DFT results

LiMg₇ [P6̄m2, No. 187], -0.5% biaxial strain in the (0001) plane
functional: AM05
volume: 22 Å³ per atom

MgCd₄Se₂Te₃ [I4̄m2, No. 119], -0.75% uniaxial strain along [110]
functional: DFT (LDA)
volume: 31 Å³ per atom

InGaN2 [R3m], +2.25% biaxial strain in the (0001) plane
functional: DFT (PBEsol)
volume: 14 Å³ per atom

TiNbC₂ [P4/mmm, No. 123], at 1.5 GPa
functional: revPBE
volume: 11 Å³ per atom

Al₂SbAs [R3m, No. 160]
functional: DFT (PBEsol)
volume: 26 Å³ per atom

WRuO₄ [Cmmm, No. 65]
functional: DFT (PBE)
volume: 11 Å³ per atom

NiAs-type MoN [P63/mmc], +1.5% biaxial strain in the (11-20) plane
functional: WC
volume: 10 Å³ per atom
measured: unstrained MoN (P63mc): volume 10.01 Å³/atom (diffraction)

Li4CuInSn2 [R-3m]
functional: DFT (PBEsol)
volume: 17 Å³ per atom

GeTiCSn [P3m1, No. 156]
functional: MACE-MPA-0 (machine-learned potential)
remark: doubtful: it relaxed to a cell whose proportions differ from the given one's by over 8%
volume: 19 Å³ per atom

Mg₂CdZnO₄ [P4/mmm, No. 123], -2% biaxial strain in the (110) plane
functional: MACE-MPA-0 (machine-learned potential)
volume: 11 Å³ per atom

HfZr3O8 [R-3m]
functional: CHGNet 0.3.0 (machine-learned potential)
volume: 11 Å³ per atom

CsPbCl₃ [R3m, No. 160], -1% biaxial strain in the (0001) plane
functional: DFT (PBEsol)
volume: 35 Å³ per atom
measured: unstrained CsPbCl3 (Pm-3m): volume 35.22 Å³/atom (diffraction)

D022 TiAl₃, +3% biaxial strain in the (001) plane
functional: DFT (PBEsol)
volume: 16 Å³ per atom

WO₃ [Pm3̄m, No. 221], +0.8% biaxial strain in the (110) plane
functional: PBE+rVV10L
volume: 14 Å³ per atom
measured: unstrained WO3 (P21/c): volume 13.24 Å³/atom (diffraction)

BaSrRu₂O₆ [Amm2, No. 38]
functional: DFT (PBE)
volume: 13 Å³ per atom

AuIn₂ [Fm3̄m, No. 225]
functional: DFT (LDA)
volume: 23 Å³ per atom
measured: volume 22.91 Å³/atom (diffraction)